Computed values

Q: What does PBEsol give for monoclinic Ni$_3$Cu$_5$ [Cm] (+1.5% biaxial strain in the (001) plane)?
A: The volume is 11.1 Å³ per atom.

Task: estimate the PBE result for BaSrZrTiO6 [Pmmm] (-2.4% uniaxial strain along [010]).
Answer: volume 13.6 Å³ per atom

Q: What does GFN1-xTB (tight binding) give for SiGe [Cm]?
A: The volume is 23.1 Å³ per atom.

Task: estimate the PBE result for tetragonal IrCo$_2$PdSi$_8$ [P4/mmm].
Answer: volume 14.3 Å³ per atom

Task: estimate the PBEsol result for tetragonal Ba$_2$ZrPbO$_6$ [P4/mmm].
Answer: volume 15.1 Å³ per atom

Task: estimate the r²SCAN result for tetragonal TiTa$_2$Nb$_2$Ru$_5$ [P4/mmm] (at 2.5 GPa).
Answer: volume 15.4 Å³ per atom

Task: estimate the GFN1-xTB (tight binding) result for monoclinic PdNi$_3$Si$_4$ [Pm] (+1% biaxial strain in the (100) plane) (remark: doubtful: it relaxed to a cell whose proportions differ from the given one's by over 8%).
Answer: volume 14.5 Å³ per atom

Task: estimate the WC result for trigonal InAlN$_2$ [P3m1] (-1.5% uniaxial strain along [0001]).
Answer: volume 12.8 Å³ per atom

Q: What does r²SCAN give for trigonal HfZr$_3$N$_4$ [P$\bar{3}$m1] (P-3m1 order with 25% unlike pairs)?
A: The volume is 11.9 Å³ per atom.

Task: estimate the PBEsol result for tetragonal Pb$_2$ZrTiO$_6$ [I4mm].
Answer: volume 13.3 Å³ per atom

Task: estimate the PBEsol result for orthorhombic TaVRe [Imma] (+2% uniaxial strain along [001]).
Answer: volume 15.4 Å³ per atom

Task: estimate the rVV10 result for rhombohedral Al$_2$TeSe [R3m].
Answer: volume 28.8 Å³ per atom

Q: What does LDA give for orthorhombic TiW$_2$HfSi$_4$ [Pmm2] (+2.4% biaxial strain in the (001) plane)?
A: The volume is 15.4 Å³ per atom.

Q: What does LDA give for monoclinic HfTi$_3$Si$_2$Ge$_2$ [Pm] (at 3 GPa)?
A: The volume is 15.1 Å³ per atom.

Task: estimate the r²SCAN result for rock-salt NaCl [Fm-3m] (at 3 GPa).
Answer: volume 20.0 Å³ per atom
In the lab, NaCl (Fm-3m) at ambient pressure shows a volume of 22.43 Å³/atom (diffraction).

Q: What does PBE give for monoclinic In$_3$GaAlSb$_5$ [Cm]?
A: The volume is 33.8 Å³ per atom.